Simulation summary

| crystal | space group | case | functional | remark | result | measured |
|---|---|---|---|---|---|---|
| FH3Pb | Pnma, #62 | - | r²SCAN+D3(BJ) | - | mean atomic volume 15.1 Å3/atom | - |
| C40 Si2Ta | - | +1.5% biaxial strain in the (0001) plane, other dimensions held | SCAN | - | mean density of states in a window of roughly ±0.2 eV centred on EF 0.331 states/eV per atom | - |
| Sb2Sc3Te | P6_3/mmc, #194 | - | r2SCAN meta-GGA | - | lattice parameter along the a axis 4.174 angstrom; unit-cell edge length c 20.39 angstrom; D_calc 5.462 g/cm^3; ⟨dNN⟩ 2.916 angstrom | - |
| Cu2O4ScY | P-3m1, #164 | -2.4% biaxial strain in the (0001) plane | B3PW91 | - | computed minimum vertical band gap 4.211 eV | - |
| CdO3Zn2 | Cmc2_1, #36 | - | r2SCAN meta-GGA | - | orientationally averaged effective hole mass (harmonic average) 0.389 m₀ | - |
| Ta2FeSi2 | P4/mbm | at 2 GPa | PET-OMat-S (machine-learned potential) | - | mean atomic volume 14.2 Å3/atom | - |
| NbSSe | Pm, #6 | - | r²SCAN+D3(BJ) | - | computed band gap Eg 0.00 eV | - |
| C15 Ni2Sc | - | - | DFT (PBEsol) | - | formation energy per atom -0.53 eV atom⁻¹ | formation enthalpy = -129 kJ/mol, or -0.446 eV per atom (give or take 0.024, by direct synthesis calorimetry) |
| Ag2LaY3 | P4/mmm, #123 | +2.4% uniaxial strain along [110] | r2SCAN meta-GGA | - | mean density of states in a window of roughly ±0.2 eV centred on EF 1.048 states/eV per atom; strain-induced change in total energy 2.905 meV/atom; tension-positive uniaxial stress 1.373 GPa | - |
| Ag3Sn | P6_3/mmc, #194 | -0.8% biaxial strain in the (10-10) plane | DFT (PBEsol) | - | mean atomic volume 18.1 Å3/atom | unstrained Ag3Sn (Pmmn): volume = 18.49 Å³/atom (diffraction) |
| HfO3Zn | R-3, #148 | at 6 GPa | mBJ | - | average electron effective mass 2.20 m₀ | - |
| MgOSc3 | Cmmm, #65 | - | SevenNet-0 (machine-learned potential) | - | bulk modulus B0 76 GPa | - |
| IrRhRu4Si2 | P-4m2, #115 | - | PET-OMat-S (machine-learned potential) | - | formation energy per atom -0.03 eV atom⁻¹ | - |
| BrCl2CuIRb2 | Amm2, #38 | - | HSE06 hybrid DFT | not the ground state | formation energy per atom -1.36 eV atom⁻¹ | - |
| Ag4CoCu3 | P3m1, #156 | +0.75% biaxial strain in the (10-10) plane | r2SCAN meta-GGA | - | mean atomic volume 14.6 Å3/atom | - |
| Ag7Cu | Fm-3m, #225 | - | DFT (PBEsol) | - | mean density of states in a window of roughly ±0.2 eV centred on EF 0.275 states/eV per atom; G_Hill 42.89 GPa; Young's modulus (Voigt–Reuss–Hill average) 115.2 GPa; elastic stiffness coefficient c11 153.4 GPa; elastic stiffness coefficient c12 106.9 GPa; elastic stiffness coefficient c44 64.61 GPa | - |
| Ti4InN2S | P-6m2 | +2.4% biaxial strain in the (11-20) plane, other dimensions held | PET-OMat-S (machine-learned potential) | - | strain-induced change in total energy 15.57 meV/atom; average in-plane stress (tensile positive) 7.309 GPa | - |
| CaMoO3 | I4/mcm, #140 | - | PBEsol+DMFT | - | computed band gap Eg 0.00 eV | - |
| GeLa2Lu2OSi | Cmmm, #65 | - | r2SCAN meta-GGA | - | mean density of states in a window of roughly ±0.4 eV centred on EF 0.686 states/eV per atom; energy relative to the I4mm ordering 0.241 meV/atom | - |
| CoLiSnTi | F-43m, #216 | on the lattice of LiTiRhSn | DFT-LDA | - | G_Hill 54.38 GPa; Young's modulus (Voigt–Reuss–Hill average) 135.9 GPa; elastic stiffness coefficient c11 157.8 GPa; elastic stiffness coefficient c12 56.83 GPa; elastic stiffness coefficient c44 57.14 GPa | - |
| gamma-Ni2O4Si | - | -1% uniaxial strain along [111] | MVS | doubtful: the differences between the cells may be largely numerical noise or rounding | computed band gap Eg 2.22 eV | - |
| LaMg2Si2 | P4/mmm, #123 | - | AM05 | - | formation energy per atom -0.50 eV atom⁻¹ | - |
| GaGdO3 | Pm-3m, #221 | - | BLYP+U+SOC | - | orientationally averaged effective hole mass (harmonic average) 0.755 m₀; maximum local spin moment 6.808 Bohr magnetons; maximum on-site orbital magnetic moment (absolute value) 0.009 Bohr magnetons | - |
| AgPt | R-3m, #166 | +0.5% biaxial strain in the (0001) plane | MS1 | - | mean atomic volume 15.7 Å3/atom | - |
| HgSSnTe | P4/mmm, #123 | at 2 GPa | DFT (PBEsol) | - | mean atomic volume 25.0 Å3/atom | - |
| BiCl6MgRb | P312, #149 | - | MACE-MPA-0 (machine-learned potential) | - | G_Hill 5.49 GPa; Young's modulus (Voigt–Reuss–Hill average) 14.41 GPa; elastic stiffness coefficient c11 30.62 GPa; elastic stiffness coefficient c12 15.46 GPa; elastic stiffness coefficient c13 8.21 GPa; elastic stiffness coefficient c33 10.82 GPa | - |
| O3SnTi | I4/m, #87 | - | TPSS | doubtful: it includes the strain energy of another functional's geometry | formation energy per atom -2.36 eV atom⁻¹ | - |
| BaHf2O6Sn | Fm-3m, #225 | - | SevenNet-l3i5 (machine-learned potential) | without LO-TO splitting | highest-frequency Γ mode without LO–TO splitting 793 cm⁻¹ | - |
| As2CrSe6 | R3, #146 | +0.8% biaxial strain in the (0001) plane | HSEsol | - | magnetic moment 0.22 μB/atom | - |
| ClLiO4 | P4_2/nmc, #137 | - | DFT (PBEsol) | - | D_calc 2.047 g/cm^3; ⟨dNN⟩ 1.559 angstrom; unit-cell edge length c 5.141 angstrom | ClLiO4 (Pnma): density = 2.43 g/cm³ (given as specific gravity) |
| BaAl2O4 | P6322 | +2.4% uniaxial strain along [0001], other dimensions held | MS2 | - | strain-induced change in total energy 5.334 meV/atom; tension-positive uniaxial stress 5.078 GPa | - |
| CoAg2Cu3Sn6 | P3m1 | - | PET-OMat-S (machine-learned potential) | - | mean atomic volume 20.4 Å3/atom | - |